{"formula": "Cd2SeS", "sg": "P3m1", "case": "3 + 3 superlattice", "xc": "PET-MAD-S 1.6+D3(BJ) (machine-learned potential)", "volume [Å³ per atom]": 27}
{"formula": "ordered HgSn₀.₅Ge₀.₅P₂", "sg": "I4̄", "xc": "MS-B86bl", "volume [Å³ per atom]": 24}
{"formula": "LaYCu₂", "sg": "Fm3̄m", "xc": "DFT (PBEsol)", "volume [Å³ per atom]": 22}
{"formula": "V₂AlC MAX phase", "sg": "P6₃/mmc", "case": "-1% (101̄0) biaxial strain", "xc": "DFT (PBEsol)", "volume [Å³ per atom]": 12}
{"formula": "monoclinic Ag₂CO₃", "case": "under 2.5 GPa", "xc": "CAM-B3LYP", "volume [Å³ per atom]": 13, "measured": "Ag2CO3 (P21/m) at ambient pressure: volume = 12.57 Å³/atom (diffraction)"}
{"formula": "AlGaTe3", "sg": "Cmc21", "xc": "BEEF-vdW", "volume [Å³ per atom]": 32}
{"formula": "Si₃O₄", "sg": "Pbam", "xc": "PET-MAD-S 1.6 (machine-learned potential)", "volume [Å³ per atom]": 10}
{"formula": "TiPd₂Zn", "sg": "I4/mmm", "xc": "PET-OMAD-S (machine-learned potential)", "volume [Å³ per atom]": 14}
{"formula": "3R-MoS₂", "case": "-2.4% (0001) biaxial strain", "xc": "CHGNet 0.3.0+D3(BJ) (machine-learned potential)", "volume [Å³ per atom]": 17, "measured": "unstrained MoS2 (R3m): volume = 17.68 Å³/atom (diffraction)"}
{"formula": "YGaO₂S", "sg": "P4mm", "xc": "SevenNet-l3i5+D3(BJ) (machine-learned potential)", "volume [Å³ per atom]": 15}
{"formula": "Ti6Nb2CN", "sg": "Fm-3m", "xc": "PET-OMat-S (machine-learned potential)", "volume [Å³ per atom]": 15}
{"formula": "Ge₂N₂S", "sg": "I4/mmm", "xc": "HSE06 hybrid DFT", "volume [Å³ per atom]": 15}